First-principles data

Q: What does PET-OMat-S (machine-learned potential) give for c-boron phosphide ((001) biaxial strain, ε = +1.5%)?
A: The volume is 12.0 Å³/atom.
Measurements on unstrained BP (F-43m) find a volume of 11.77 Å³/atom (diffraction).

Q: What does PET-OMAD-S+D3(BJ) (machine-learned potential) give for Ga₂AlP₃ [No. 119] (at the lattice parameters of Ga₂AlAs₃)?
A: The bulk modulus is 50 GPa.

Q: What does PBE+U give for EuRu₄Ni₅Si₄ [No. 140]?
A: The volume is 13.8 Å³/atom.

Task: estimate the PBE+D3(BJ) result for Ta4SSe7 [P3m1].
Answer: lattice constant a 3.410 Å, lattice constant c 24.74 Å, density 8.724 g/cm³ and mean distance to the nearest neighbour 2.573 Å